DFT results

formula & symmetry & system & functional & remark & result & measured \\
\hline
Ga5NP4 & R3m & - & GFN1-xTB (tight binding) & - & bulk modulus 71 GPa & - \\
Ti2VTa2C5 & R-3m & - & GGA-PBE & - & density of states within about 0.2 eV of the Fermi level 0.343 states/eV per atom & - \\
GaTaSe4 & P2/m & +1.5% uniaxial strain along [001] & PBE+D3(BJ) & - & volume 22.6 Å³/atom & - \\
zinc germanium dinitride & P3m1 & - & HSE & - & calculated band gap 0.58 eV & ZnGeN2 (Pna21): band gap = 3.42 eV (powder) \\
InVO3 & R3c & -3.6% uniaxial strain along [0001] & WC & - & calculated band gap 0.00 eV & - \\
MoReS4 & P-6m2 & at the lattice parameters of MoReSe4 & rev-vdW-DF2 & - & net moment 0.03 μB/atom & - \\
Ni2P2S3Se3 & R3 & - & optB88-vdW & - & energy of formation -0.23 eV/atom & - \\
CuAgCl2 & P-4m2 & at 1 GPa & MACE-MPA-0 (machine-learned potential) & - & volume 23.1 Å³/atom & - \\
hexagonal boron nitride & - & +1% equibiaxial strain in (0001), other strain components zero & non-SCC DFTB+LJ (tight binding) & - & calculated smallest direct gap 3.372 eV & BN (hexagonal (h-BN), P63/mmc): smallest direct gap = 6.45 eV (film, doped, 300 K, photocurrent excitation spectroscopy) \\
Ga3Al2N3Bi2 & R3m & - & WC & doubtful & density of states within about 0.2 eV of the Fermi level 0.156 states/eV per atom & - \\
Zr2Mo2InTe8 & Imm2 & +1% (001) biaxial strain & GGA-PBE & - & volume 29.4 Å³/atom & - \\
HfTa2Nb2Ge5 & R3m & - & rVV10 & - & density of states within about 0.2 eV of the Fermi level 0.508 states/eV per atom & - \\
potassium hydride & Fm-3m & - & GW (G0W0@PBE) & - & calculated band gap 6.12 eV & - \\
CdHgCl2Br2 & P2_1/m & uniaxially strained by +0.8% along [010] & PBE+D3(BJ) & doubtful & hole mass (harmonic mean over directions) 1.209 m_e & - \\
TaCu & R-3m & - & PET-OMAD-S (machine-learned potential) & without LO-TO splitting & top optical phonon 207 cm-1 & - \\
CrB-type calcium monosilicide & - & uniaxially strained by -1% along [010] & SevenNet-l3i5 (machine-learned potential) & - & volume 23.7 Å³/atom & unstrained CaSi (Cmcm): volume = 24.22 Å³/atom (diffraction) \\
RhCu & P-6m2 & - & GGA-PBE & - & density of states within about 0.2 eV of the Fermi level 1.351 states/eV per atom; mean Fermi velocity 2.837 10⁵ m/s; spin polarisation near the Fermi level -21.20 %; largest spin moment on one atom 0.334 μB & - \\
Ag2AlBC2 & P-6m2 & - & MACE-MPA-0 (machine-learned potential) & doubtful: it relaxed to a cell whose proportions differ from the given one's by over 8% & energy of formation 0.76 eV/atom & - \\
InSbO2Se2 & Cmmm & at the lattice parameters of InSbO2S2 & GGA-PBE & - & mean distance to the nearest neighbour 2.248 Å; mean distance from the Se site to its 2 nearest neighbours 2.550 Å & - \\
gallium monophosphide & - & - & r²SCAN & - & energy of formation -0.51 eV/atom & formation enthalpy = -102 kJ/mol (cubic) \\
Zr3Si & P4_2/n & - & GGA-PBEsol & - & density of states within about 0.4 eV of the Fermi level 0.969 states/eV per atom & - \\
RuCo2NiSi8 & Pmmm & +1.5% biaxial strain in the (001) plane & GFN1-xTB (tight binding) & - & energy relative to the unstrained cell 4.298 meV/atom; mean in-plane stress, positive in tension 3.057 GPa & - \\
C54-titanium disilicide & - & uniaxially strained by +2.4% along [100] & LDA & - & longest distance from Si to its first shell of neighbours 2.791 Å; mean transverse strain -0.315 % & - \\
W3MoS6Se2 & Imm2 & -1% (010) biaxial strain & LDA & - & hole mass (harmonic mean over directions) 0.744 m_e; energy relative to the unstrained cell 3.294 meV/atom; mean in-plane stress, positive in tension -3.047 GPa & - \\